Q: What does MACE-MPA-0 (machine-learned potential) give for Lu4Zr3O12 [P1]?
A: The VRH shear modulus G is 76.65 GPa, the VRH Young's modulus is 200.6 GPa and the isotropic Poisson ratio (VRH) is 0.309.

Task: estimate the GGA-PBEsol result for a neutral Ta-on-Al antisite (next to 8 Al, 1 Nb, 1 Ta and 2 W) in TaNbWAl9 [Fmm2] (36-atom cell, from the pure elements).
Answer: formation enthalpy 0.70 eV

Q: What does GGA-PBEsol give for W substituting for Ag in chalcopyrite AgAlS2 [I-42d] (1 in 8)?
A: The total magnetization of the cell is 4.926 Bohr magnetons and the maximum local spin moment is 2.379 Bohr magnetons.

Task: estimate the PET-OMat-S (machine-learned potential) result for As substituting for Se in MgSe [P42/mnm] (1 in 16).
Answer: substitution energy E_sub 2.35 eV

Task: estimate the GGA-PBEsol result for Rh2PtIn [I4/mmm].
Answer: elastic constant C13 189.1 GPa, elastic constant C33 298.6 GPa, elastic constant C44 111.9 GPa, isotropic Poisson ratio (VRH) 0.336, isotropic aggregate VP 4.867 km/s and S-wave velocity of the polycrystalline material 2.417 km/s

Q: What does r2SCAN+SOC give for the neutral ruthenium vacancy (VRu) in In3RuBa [No. 221] (calculated in a cell of 40 atoms)?
A: The DOS near EF (about ±0.4 eV) is 0.484 states/eV per atom.

Q: What does optB86b-vdW give for the (101) surface of Cr2Rh3Zn [P4/mmm] (11.3 Å film) (remark: doubtful)?
A: The DOS near EF (about ±0.2 eV) is 1.086 states/eV per atom, the spin polarization near the Fermi level is 41.76 % and the maximum local spin moment is 2.250 Bohr magnetons.

Task: estimate the HSE result for Hf substituting for W in W2B [I4/mcm] (1 in 16).
Answer: DOS near EF (about ±0.4 eV) 0.392 states/eV per atom

Task: estimate the r²SCAN result for AlLaO3 [No. 74].
Answer: density 6.530 g/cc, average nearest-neighbor distance 2.020 angstrom, a 5.355 angstrom, unit cell dimension b 7.565 angstrom, cell length c 5.370 angstrom and mean bond length at the Al site for 6-fold coordination 1.901 angstrom
Measurements on AlLaO3 (perovskite, R-3c) find a density of 6.532 g/cm³ (from unit-cell volume).

Task: estimate the HSE result for the (11-20) surface of HgSbP [P3m1] (3.8 Å film) (remark: doubtful: it includes the strain energy of another functional's geometry).
Answer: surface energy per unit area 0.09 J/m^2

Q: What does HSE give for a (010) film of Sn4Au (≈12 Å thick, Sn → Sb substitution at the outermost Sn sites)?
A: The work function Φ is 4.50 eV.

Task: estimate the r²SCAN result for a (10-11) slab of Ir6Nb7 [No. 166] (film thickness 4.5 Å).
Answer: work function Φ 4.16 eV

Task: estimate the r2SCAN+rVV10 result for a (311) slab of fluorite-type NiSi2 (film thickness 19.5 Å).
Answer: surface energy per unit area 1.64 J/m^2

Task: estimate the PET-OMat-S (machine-learned potential) result for AlNi2Ru4Ti2Si3 [No. 107].
Answer: formation energy -0.62 eV atom⁻¹

Q: What does LDA give for a (110) slab of Mo3Ti4 [No. 12] (film thickness 8.0 Å) (remark: doubtful: it includes the strain energy of another functional's geometry)?
A: The surface energy per unit area is 2.49 J/m^2.

Task: estimate the r2SCAN+rVV10 result for Hf2CSb [No. 166].
Answer: formation energy -0.81 eV atom⁻¹

Task: estimate the AM05 result for a neutral gallium-on-arsenic antisite (GaAs) (site 1 of 2) in Ga3As2Sb [No. 146] (24-atom cell, μi = μi(pure element)) (remark: doubtful: it includes the strain energy of another functional's geometry).
Answer: formation enthalpy 1.68 eV

Q: What does HSE03 give for a (10-10) film of ScRuIn (about 11 Å thick (on the ordered crystal's own axes), with Cd for the outermost In)?
A: The DOS near EF (about ±0.2 eV) is 0.571 states/eV per atom.

Task: estimate the HSE result for GaMn2ZrHf3Sb2 [No. 38] (remark: not the ground state).
Answer: DOS near EF (about ±0.4 eV) 0.373 states/eV per atom, spin polarization near the Fermi level 2.09 % and maximum local spin moment 4.410 Bohr magnetons

Q: What does optB88-vdW give for Ta2Hf3Se10 [No. 12] (remark: doubtful: it includes the strain energy of another functional's geometry)?
A: The formation energy is -1.18 eV atom⁻¹.

Task: estimate the HSE result for TiNb3S6 [P6322].
Answer: maximum local spin moment 0.850 Bohr magnetons

Q: What does HSE give for a neutral rhodium-on-molybdenum antisite (RhMo) in ordered W0.5Mo0.5Rh [No. 25] (calculated in a cell of 32 atoms)?
A: The DOS near EF (about ±0.4 eV) is 0.549 states/eV per atom.

Task: estimate the r²SCAN result for Pd substituting for Au (6-fold site) in Ca2Au9Sn [C2/m] (1 in 27).
Answer: DOS near EF (about ±0.4 eV) 0.339 states/eV per atom

Task: estimate the r2SCAN+D3(BJ)-ATM result for a neutral Hf vacancy in HfZrVS6 [R3] (36-atom cell) (remark: doubtful: the average over energy may be far from the value at the Fermi level itself, and can even change the other way).
Answer: DOS near EF (about ±0.4 eV) 0.149 states/eV per atom

Task: estimate the GGA-PBEsol result for AgSb3Te4 [No. 139].
Answer: volume per atom 28.7 Å³ per atom

Q: What does HSE give for a (100) slab of RuMg3 [No. 139] (film thickness 8.2 Å)?
A: The DOS near EF (about ±0.2 eV) is 0.427 states/eV per atom.

Task: estimate the GGA-PBEsol result for tin incorporated on the zinc sublattice (SnZn) in GaZnRu2Sc4 [No. 166] (substituted fraction x = 1/4).
Answer: substitution energy E_sub -0.34 eV

Task: estimate the r²SCAN result for KH3Cu2S2O10 [C2/m].
Answer: a 8.958 angstrom, unit cell dimension b 6.248 angstrom and cell length c 7.708 angstrom
In the lab, KH3Cu2S2O10 (C2/m) shows a = 8.955, b = 6.265, c = 7.628 Å (diffraction, on the paper's own axes).

Q: What does HSE give for Sn substituting for P (next to 4 In) in In3Ga4P4As3 [R3m] (1 in 12)?
A: The computed largest Eg near the Fermi energy is 0.304 eV and the computed E_LUMO − E_HOMO is 0.000 eV.

Q: What does HSE give for a neutral aluminum-on-antimony antisite (AlSb) (next to 4 Al) in Al4Ga2P3Sb3 [No. 6] (48-atom cell, μi = μi(pure element)) (remark: doubtful: it includes the strain energy of another functional's geometry)?
A: The formation enthalpy is 2.58 eV.

Task: estimate the HISS+SOC result for a (11-20) slab of Al2Ga2P3As [No. 156] (film thickness 9.7 Å).
Answer: computed Eg (direct) 2.713 eV

Task: estimate the LDA result for a (11-20) slab of Zn2KCsAs2 [No. 164] (film thickness 10.5 Å).
Answer: electron affinity 2.96 eV